Calculated properties

1. chalcopyrite CuAlS₂, on the r2SCAN structure: B3LYP computed minimum direct band gap 3.55 eV [measured: band gap = 3.5 eV (chalcopyrite)]
2. β-LiGaO₂: rVV10 E_f -2.15 eV per atom
3. alpha-BiFeO₃: vdW-DF-cx bulk modulus B_0 118 GPa [measured: bulk modulus = 100 GPa (powder, synchrotron XRD in a diamond anvil cell at room temperature)]
4. CdCl2 [R-3m], on the r2SCAN+rVV10 structure: diffusion Monte Carlo cohesive energy (E_c) 2.49 eV per atom [measured: cohesive energy = 2.57 eV per atom (heats of formation)]
5. InVO4 [Cmcm]: B3LYP E_f -2.27 eV per atom
6. MgAl₂O₄ spinel [Fd3̄m]: BEEF-vdW (remark: without LO-TO splitting) highest Γ-point phonon frequency 738 cm-1 [measured: highest zone-centre phonon = 768 cm⁻¹ (cubic spinel, single crystal, confocal Raman)]
7. α-Al2O3 [R-3c]: DFT (r2SCAN) cohesive energy (E_c) 6.45 eV per atom [measured: cohesive energy = 3052 kJ/mol, or 6.326 eV per atom (α, 0 K, from formation enthalpies)]
8. orthorhombic B3 N1 O10 Pb3 [Pnma]: DFT (PBE) E_f -1.61 eV per atom
9. cubic Al2 Fe1 O4 [Fd3̄m]: r2SCAN+D3 (remark: D3 may have made this false; in its own antiferromagnetic order) total magnetic moment per atom 0.00 μB per atom
10. tetragonal Ba1 Mn2 P2 [I4/mmm]: r2SCANh E_f -1.08 eV per atom
11. cubic I4 Si1 [Pa3̄]: PET-MAD (a learned potential that was trained on r2SCAN), at its own relaxed structure and not DFT's E_f -0.43 eV per atom [measured: formation enthalpy = -189.5 kJ/mol (298 K)]
12. monoclinic Ca1 O6 V2 [C2/m]: revPBE+D3 (remark: it relaxed far from the starting structure) a 9.402 Å, unit-cell edge length b 3.580 Å, length of lattice vector c 7.148 Å, unit cell parameter beta 111.48 ° [measured: a = 10.049, b = 3.671, c = 7.033 Å (powder XRD, on the paper's own axes)]